Simulation summary

## SrAsH (space group No. 11)
HSE06 results
remark: without LO-TO splitting
highest-frequency Γ mode without LO–TO splitting: 2002 cm^-1

## PdCu3 (space group No. 139)
EAM (force field) results
average volume per atom: 12.7 A^3/atom
observed: PdCu3 (P4/mmm): volume = 12.50 Å³/atom (diffraction)

## ZrV2S2Se4 (space group C2)
rVV10+SOC results
density of states within about 0.2 eV of the Fermi energy: 0.520 states/eV per atom
maximum local spin moment: 1.165 μ_B
largest orbital moment magnitude on any atom: 0.028 μ_B

## Ba2BiSbO6 (space group No. 148), +1% (0001) biaxial strain
TASK results
calculated minimum direct band gap: 3.831 eV